First-principles data

PBEsol gives tetragonal LiAu₆Cd [P4/mmm] (under +3% shear between [110] and [001]) a ΔE vs. the undeformed cell of 1.405 meV/atom and a shearing stress (τ) of 0.926 GPa.
PBE predicts that GeSi5N8 [Pm] has a smallest first-neighbour distance of silicon of 1.725 Å and a longest center-to-vertex distance in the Si coordination polyhedron of 1.767 Å.
WC gives Zn3Sb2 [Pn-3m] (at 1.5 GPa) (remark: doubtful) an average DOS within approximately ±0.2 eV of the Fermi level of 0.288 states/eV per atom.
PBEsol predicts that Al3Ta3N8 [Pm] has a V/N of 13.3 A^3/atom.
r²SCAN predicts that tetragonal CsK₂CoF₅ [P4/mbm] has a largest local spin magnetic moment μ_spin of 2.700 μ_B.
r2SCAN+D3(BJ) predicts that trigonal W₂NbC₃ [P3̄m1] has a V/N of 10.6 A^3/atom.
r2SCAN+D3(BJ) predicts that Y2Bi2Se3Te3 [Cm] (-1.5% biaxial strain in the (100) plane) has a harmonic average of the effective mass of holes over crystal directions of 0.592 m_e, a ΔE vs. the undeformed cell of 3.918 meV/atom and an average in-plane stress (σxx + σyy)/2 (tensile > 0) of -1.327 GPa.
CHGNet 0.3.0 (machine-learned potential) gives hexagonal TiPdGe [P6̄2m] (under uniaxial strain of -3% in the [112̄0] direction) a V/N of 15.8 A^3/atom. Experimentally, unstrained TiPdGe (P-62m) has a volume of 15.52 Å³/atom (293 K, diffraction).
LDA gives tetragonal ordered In₀.₂Ga₀.₈As₀.₄Sb₀.₆ [I4̄m2] (remark: doubtful: it includes the strain energy of another functional's geometry) a formation energy per atom of -0.13 eV/atom.
PBEsol predicts that tetragonal ordered Mg₀.₂₅Cd₀.₅Zn₀.₂₅Te [I4̄] (under biaxial strain of +1% in the (001) plane) has a harmonic average of the effective mass of holes over crystal directions of 0.203 m_e.
PBEsol gives rutile SnO₂ an isotropic shear modulus μ (Hill approximation) of 87.77 GPa, a Hill-averaged Young's modulus of 228.3 GPa, a C11 of 228.7 GPa, a C12 of 161.2 GPa, a C13 of 142.8 GPa and a C33 of 402.8 GPa. As measured, it has a shear modulus of 101.7 GPa, a Young's modulus of 263 GPa (298 K), a C11 of 261.7 GPa (single crystal), a C12 of 177.2 GPa (single crystal), a C13 of 155.5 GPa (cassiterite (rutile structure), 298 K) and a C33 of 449 GPa (single crystal, ultrasonic pulse superposition).
PET-OMat-S (machine-learned potential) predicts that tetragonal La₂RuAlO₆ [P4/mmm] has an isotropic shear modulus μ (Hill approximation) of 59.49 GPa, a Hill-averaged Young's modulus of 161.2 GPa, a C11 of 314.4 GPa, a C12 of 157.8 GPa, a C13 of 91.23 GPa and a C33 of 361.0 GPa.